Simulation summary

vanadium(II) sulfide (VS) [P-6m2] was studied in HSE06, where its near-Fermi-level density of states (DOS, window half-width ≈ 0.2 eV) equals 0.484 states/eV per atom and its Fermi velocity averaged over the Fermi surface equals 6.001 10⁵ m/s.
intermetallic TaNi₂Ag [P4/mmm] was studied in PBEsol, where its incompressibility equals 168 GPa.
Within rSCAN, intermetallic TiRuCoGa [F-43m] (under an applied pressure of 4 GPa) is found to have a near-Fermi-level density of states (DOS, window half-width ≈ 0.2 eV) of 0.112 states/eV per atom.
AsNbP₅Ta₂V₃ [Cm] was studied in HSE06, where its near-Fermi-level density of states (DOS, window half-width ≈ 0.4 eV) equals 0.230 states/eV per atom.
Within PET-OMat-S (machine-learned potential), silver cadmium gallium sulfide (AgCd₂GaS₄) [I-42m] is found to have a cell volume per atom of 24 Å^3/atom. As measured, AgCd2GaS4 (Pmn21) has a volume of 23.30 Å³/atom (293 K, diffraction).
intermetallic Ba₄LiZn [P4/mmm] was studied in HSE03+SOC, where its near-Fermi-level density of states (DOS, window half-width ≈ 0.2 eV) equals 1.061 states/eV per atom.
Pt₂S₄Te₂Zr [P3m1] was studied in r²SCAN+rVV10, where its C33 equals 31.45 GPa, its C44 equals 19.03 GPa and its νH equals 0.217.
hafnium titanium nitride (HfTiN₂) [P-3m1] was studied in HSE06, where its near-Fermi-level density of states (DOS, window half-width ≈ 0.2 eV) equals 0.268 states/eV per atom.
ZrTi2SSe5 [P3m1] was studied in HSE06 (remark: doubtful: it includes the strain energy of another functional's geometry), where its ΔEf equals -1.4 eV atom⁻¹.
TaMo3Ru4Au4 [Imm2] was studied in PBEsol, where its near-Fermi-level density of states (DOS, window half-width ≈ 0.4 eV) equals 0.724 states/eV per atom and its highest Γ-point phonon frequency of the simulation cell equals 239.1 cm-1.
hafnium titanium carbide (Hf₃TiC₄) [Pm-3m] was studied in MS-PBEl, where its near-Fermi-level density of states (DOS, window half-width ≈ 0.2 eV) equals 0.122 states/eV per atom.
LiZrPdGa [F-43m] was studied in PBEsol+SOC, where its electron band mass equals 1.13 mₑ.
SrSbAsO6 [P312] was studied in PBEsol, where its C33 equals 121.5 GPa, its C44 equals 43.59 GPa, its νH equals 0.289, its polycrystalline longitudinal elastic wave velocity vl equals 5.887 km s⁻¹, its transverse elastic wave velocity in the polycrystal equals 3.207 km s⁻¹ and its elastic Debye temperature θD equals 446.6 K.
lead(IV) fluoride (PbF₄) [I4/mmm] (+0.5% (001) biaxial strain) was studied in rev-vdW-DF2, where its cell volume per atom equals 15 Å^3/atom. Experiment gives unstrained PbF4 (I4/mmm) a volume of 14.48 Å³/atom (diffraction).
MgN₂Sc₂Y₄Zn [I4/mmm] was studied in HSE12s (remark: doubtful: the cell and its end members may not have kept one structure), where its mixing enthalpy with respect to P4/mmm MgY₂ScN and P4/mmm ZnY₂ScN equals 7.786 meV per atom.
Within OFR2, lanthanum platinum copper silicide (LaPt₂CuSi₂) [P-3m1] (constrained to the LaPt₂PdSi₂ lattice) is found to have a near-Fermi-level density of states (DOS, window half-width ≈ 0.2 eV) of 0.521 states/eV per atom.